DFT results

Q: What does DD-r2SCANH with spin-orbit coupling give for LT-PtTiGe?
A: The theoretical band gap is 1.29 eV.

Q: What does GW (G0W0@HSE06) give for monoclinic HgRb4S3 (Cc)?
A: The theoretical band gap is 3.79 eV.

Experimentally, AlCuS2 (I-42d) has a band gap of 3.5 eV (optical absorption and thermoreflectance).
Task: estimate the DFT-HSE06 result for chalcopyrite AlCuS2.
Answer: theoretical band gap 3.16 eV

Q: What does DFT-r2SCAN give for ScNi2Si3 (I4/mmm)?
A: The theoretical band gap is 0.00 eV.

Q: What does evGW0 give for monoclinic Al3YN4 (Cm)?
A: The theoretical band gap is 4.24 eV.

Task: estimate the DFT-HSE06 result for orthorhombic MgTe2O5 (Pbcn).
Answer: theoretical band gap 3.34 eV

Task: estimate the DFT-HSE06 result for KLiBeF4 (P63).
Answer: theoretical band gap 9.21 eV

Q: What does DFT-r2SCAN give for LaCu (Pnma)?
A: The theoretical band gap is 0.00 eV.